When europium(II) fluoride bromide (EuBrF) [R-3m, #166] is calculated with DFT-r2SCAN, the mean atomic volume is 26 Å³ per atom.

When Li4UZrN4 [C2/m, #12] is calculated with DFT-r2SCAN, the mean atomic volume is 11 Å³ per atom.

We ran DFT-r2SCAN on ordered LuSn1.5Ge0.5 [P21/m, #11] and found that its mean atomic volume is 24 Å³ per atom.

We ran DFT-r2SCAN on YZnGa [P63mc, #186] and found that its mean atomic volume is 20 Å³ per atom.

When NiFe2VO6 [P21, #4] is calculated with DFT-r2SCAN, the mean atomic volume is 10 Å³ per atom.

When Cs3CoO3(O2) [C2/m, #12] is calculated with r2SCAN+U, the mean atomic volume is 22 Å³ per atom.

We ran DFT-PBE on CaNiIn4 [Cmcm, #63] and found that its mean atomic volume is 23 Å³ per atom. Measurements on it find a volume of 22.13 Å³/atom (diffraction).

When zirconium(II) chloride (ZrCl2) [P-1, #2] is calculated with r2SCAN+D4, the mean atomic volume is 22 Å³ per atom. When ZrCl2 (R3m) is measured, the volume is 21.33 Å³/atom (diffraction).

When BaSeS2 [P-421m] is calculated with DFT-PBE, the mean atomic volume is 26 Å³ per atom.

We ran DFT-r2SCAN on K2LiVO4 [C2/m] and found that its mean atomic volume is 15 Å³ per atom. Experiment gives it a volume of 15.24 Å³/atom (diffraction).

When CsLiZnS2 [I-4m2, #119] is calculated with r2SCAN+rVV10, the mean atomic volume is 23 Å³ per atom.

When KBa2Te2 [P4/nmm] is calculated with DFT-r2SCAN, the mean atomic volume is 51 Å³ per atom.

When γ-trititanium pentaoxide is calculated with DFT-PBE, the mean atomic volume is 11 Å³ per atom. Measurements on Ti3O5 (C2/c) find a volume of 10.68 Å³/atom (300 K, diffraction).

When CaPdAs [P63/mmc, #194] is calculated with DFT-r2SCAN, the mean atomic volume is 21 Å³ per atom.

When CoMnO(PO4) [C2/c, #15] is calculated with DFT-r2SCAN, the mean atomic volume is 11 Å³ per atom.

When silver tetrathioarsenate (Ag3AsS4) [I-42m, #121] is calculated with DFT-HSE06, the mean atomic volume is 23 Å³ per atom. In the lab, Ag3AsS4 (Pmn21) shows a volume of 22.33 Å³/atom (diffraction).

We ran DFT-r2SCAN on CaCo3B2 [P6/mmm, #191] and found that its mean atomic volume is 11 Å³ per atom.

We ran DFT-PBE on Rb2LiYF6 [Fm-3m, #225] and found that its mean atomic volume is 16 Å³ per atom.

We ran optB86b-vdW on KSnAs [P63mc] and found that its mean atomic volume is 32 Å³ per atom. When it is measured, the volume is 31.21 Å³/atom (diffraction).

When Ba3NF3 [Pm-3m, #221] is calculated with DFT-HSE06, the mean atomic volume is 24 Å³ per atom.

We ran DFT-PBEsol on RbLuCdF6 [P-3, #147] and found that its mean atomic volume is 14 Å³ per atom.

We ran DFT-PBE on LiMgNi2O4 [Imma] and found that its mean atomic volume is 9 Å³ per atom.

We ran r2SCAN+U+rVV10 on O'3-sodium manganese(III) oxide and found that its mean atomic volume is 11 Å³ per atom. Measurements on NaMnO2 (C2/m) find a volume of 10.70 Å³/atom (diffraction).

When vacancy-ordered double perovskite cesium tin(IV) bromide [Fm-3m, #225] is calculated with DFT-r2SCAN, the mean atomic volume is 37 Å³ per atom.

We ran r2SCAN+U on Cs2Fe(SO4)F2 [P-1, #2] and found that its mean atomic volume is 20 Å³ per atom.

We ran DFT-PBE on CaBeSi [P63/mmc, #194] and found that its mean atomic volume is 19 Å³ per atom.

When V2Pt3 [I4/mmm, #139] is calculated with r2SCAN+D4, the mean atomic volume is 14 Å³ per atom.

When KNaO [P4/nmm, #129] is calculated with DFT-HSE06, the mean atomic volume is 16 Å³ per atom.

We ran DFT-r2SCAN on CsK2Au3As2 [R-3m, #166] and found that its mean atomic volume is 29 Å³ per atom.

When Ba2MnTcO6 [P63mc] is calculated with DFT-r2SCAN, the mean atomic volume is 13 Å³ per atom.

We ran DFT-PBE on BiCd4O(BO3)3 [Cm, #8] and found that its mean atomic volume is 13 Å³ per atom. Experiment gives BiCd4O(BO3)3 (Cm) a volume of 12.21 Å³/atom (293 K, diffraction).

We ran r2SCAN+U on KFe2O4 [I-4, #82] and found that its mean atomic volume is 16 Å³ per atom.